Simulation summary

PBEsol run on AlB2-type VB₂, at p = 15 GPa finished: N(E) within ~0.2 eV of EF = 0.364 states/eV per atom, mean magnitude of the group velocity on the Fermi surface = 5.331 10⁵ m/s, direction-averaged ωp = 6.439 eV, intraband plasma energy for polarisation parallel to the basal plane = 6.151 eV, intraband plasma energy for polarisation parallel to the c axis = 6.980 eV, ρ0λ averaged over transport directions = 6.874 10⁻¹⁶ Ω m²
r2SCAN run on cubic B1 Lu1 Rh3 (Pm3̄m, cubic) finished: N(E) within ~0.2 eV of EF = 0.643 states/eV per atom
PBEsol run on B2 YZn (Pm-3m), -2% biaxial strain in the (001) plane finished: N(E) within ~0.2 eV of EF = 1.129 states/eV per atom, mean magnitude of the group velocity on the Fermi surface = 2.838 10⁵ m/s, direction-averaged ωp = 4.080 eV, intraband plasma energy for polarisation parallel to the basal plane = 3.801 eV, intraband plasma energy for polarisation parallel to the c axis = 4.587 eV, ρ0λ averaged over transport directions = 11.00 10⁻¹⁶ Ω m²
PBE run on tetragonal C1 N2 Ti2 V1 (I4/mmm, tetragonal) finished: N(E) within ~0.2 eV of EF = 0.401 states/eV per atom
PBEsol run on V (Im-3m), +0.75% biaxial strain in the (110) plane finished: N(E) within ~0.2 eV of EF = 1.710 states/eV per atom, mean magnitude of the group velocity on the Fermi surface = 4.070 10⁵ m/s, direction-averaged ωp = 8.380 eV, ρ0λ averaged over transport directions = 3.393 10⁻¹⁶ Ω m², energy relative to the unstrained structure = 0.756 meV/atom, average in-plane stress (tensile positive) = 1.278 GPa [measured: unstrained V (Im-3m): plasma energy = 4.9 eV (295 K, Drude fit)]
r2SCAN run on orthorhombic Nb1 Pd2 (Immm, orthorhombic) finished: N(E) within ~0.2 eV of EF = 0.570 states/eV per atom, mean magnitude of the group velocity on the Fermi surface = 5.977 10⁵ m/s
LDA run on β-LiAl (Fd-3m) finished: N(E) within ~0.2 eV of EF = 0.173 states/eV per atom, mean magnitude of the group velocity on the Fermi surface = 5.474 10⁵ m/s
PBEsol run on hexagonal close-packed Re, at p = 4 GPa finished: N(E) within ~0.2 eV of EF = 0.836 states/eV per atom, mean magnitude of the group velocity on the Fermi surface = 5.611 10⁵ m/s, G_VRH = 190.2 GPa, polycrystalline Young's modulus (Hill) = 495.7 GPa, elastic stiffness constant C11 = 682.7 GPa, elastic stiffness constant C12 = 320.6 GPa [measured: Re (P63/mmc) at ambient pressure: shear modulus = 178 GPa, C11 = 612.6 GPa (single crystal, 298 K); Re (hcp, P63/mmc) at ambient pressure: Young's modulus = 460 GPa (293 K, in tension); Re (hexagonal, P63/mmc) at ambient pressure: C12 = 277 GPa (single crystal, 293 K, ultrasonic)]